With DFT (PBE), we obtain for the (001) surface of perovskite lanthanum titanium trioxide in Pnma (slab thickness = 11.0 Å) an E_vac − E_F of 2.32 eV.
With AM05, we obtain for ordered Al0.5In0.5N in P-4m2 an atomic volume of 12.8 Å3/atom.
Calculations on indium incorporated on the molybdenum sublattice (InMo) in Nb2MoCN2 in P-6m2 (1 in every 4 substituted) with PET-MAD-S 1.6 (machine-learned potential) yield an energy of substitution of 2.53 eV.
With DFT (PBEsol), we obtain for a neutral Mo-on-Ta antisite in TaMoN2 in P-6m2 (36-atom cell) an average outward relaxation of the first-neighbor shell around the defect of 0.010 Å and a max. displacement of host atoms of 0.016 Å.
With DFT (PBEsol), we obtain for neutral antisite tellurium on the thallium sublattice (TeTl) in TlBiSeTe in R3m (28 atoms/cell) an average outward relaxation of the first-neighbor shell around the defect of -0.101 Å and a max. displacement of host atoms of 0.513 Å.
With PBEsol+D3(BJ), we obtain for a sheet of In2SeS in P3m1 (4 layers) (remark: doubtful) a VBM depth below vacuum of 5.57 eV.
Calculations on the (010) surface of Ge2SiN4 in P21/m (7.6 Å film) with DFT (PBE) yield an electron affinity (EA) of 4.96 eV.
Calculations on the (100) surface of Sc3Al2N5 in C2/m (13.3 Å film) with DFT (PBEsol) yield a mean nearest-neighbour distance of 2.008 Å, a distance between the top and bottom atomic planes of the slab of 12.11 Å and a minimum interatomic distance of 1.813 Å.
With DFT (PBE), we obtain for corundum-type dititanium trioxide in R-3c a lattice parameter a of 5.101 Å, a cell length c of 14.01 Å, a ρ_calc of 4.538 g cm⁻³, a mean nearest-neighbour distance of 2.021 Å and a mean bond length at the Ti site for 6-fold coordination of 2.049 Å. Measurements on Ti2O3 (R-3c) find a = 5.148, c = 13.63 Å (corundum type) and a density of 4.6 g/cm³ (trigonal).
With DFT (PBEsol), we obtain for the (100) surface of ordered Hf0.5Ti0.5Si in Pmn2_1 (slab thickness = 9.2 Å) a calculated band-gap energy of 0.00 eV.
With HSE06@PBE, we obtain for the (001) surface of Al2Si2O7 in C2/c (slab thickness = 4.4 Å) a calculated band-gap energy of 5.57 eV.
Calculations on Sb4Se3TeS2 in Cm with PBEsol+D3 yield an enthalpy of formation of -0.30 eV atom⁻¹.
Calculations on the (11-20) surface of RuCoAl4 in R-3m (slab thickness = 4.0 Å) with DFT (PBEsol) yield an E_surf of 1.64 J m-2.
With rev-vdW-DF2, we obtain for the (11-20) surface of InBNSb in P3m1 (slab thickness = 7.2 Å) a VBM depth below vacuum of 4.44 eV.
With DFT (PBE), we obtain for nickel incorporated on the silver sublattice (NiAg) in LiAgF2 in P3m1 (1 in every 9 substituted) (remark: doubtful: the moment doesn't fit the electron count, so bands are partly filled on this k-mesh) a cell spin magnetic moment of 1.518 μB and a maximum spin magnetic moment on a single atom of 1.385 μB.
With PET-OMAD-S (machine-learned potential), we obtain for Zn4Cd4S4Se3Te in Pm a bulk modulus K of 59 GPa.
With DFT (PBE), we obtain for fluorite-type AuGa2 a bulk modulus K of 70 GPa.
Calculations on As2Se3 in C2/m with r²SCAN+D3(BJ) yield an atomic volume of 24.0 Å3/atom. When it is measured, the volume is 23.13 Å³/atom (diffraction).
Calculations on a (10-10) thin film of NaHg2 (t ≈ 14 Å, outermost Hg atoms replaced with Al) with DFT (PBEsol) yield an E_vac − E_F of 4.14 eV.
Calculations on a freestanding sheet of ordered Sb2Te1.75S1.25 with PBE+D3 (remark: doubtful: it includes the strain energy of another functional's geometry) yield a ΔE_mix vs. isostructural 2D Sb2Te3 and 2D Sb2S3 of 38.49 meV per atom.
With DFT (PBE), we obtain for a neutral Hf vacancy (site 1 of 2) in HfC in P63mc (32-atom cell) an average outward relaxation of the first-neighbor shell around the defect of 0.158 Å and a max. displacement of host atoms of 0.236 Å.
Calculations on the (010) surface of GaAlB2N4 in Cm (slab thickness = 4.2 Å) with DFT (PBEsol) yield an electron affinity (EA) of 4.01 eV.
With DFT (PBE), we obtain for the (10-11) surface of AgIn2 in P-3m1 (10.7 Å film) a DOS within ~0.2 eV of E_F of 0.417 states/eV per atom.
With DFT (PBE), we obtain for a neutral hafnium monovacancy (VHf) in ordered Hf0.5Ti0.5O2 in P2_1/m (24 atoms/cell) an average outward relaxation of the first-neighbor shell around the defect of 0.264 Å and a max. displacement of host atoms of 0.514 Å.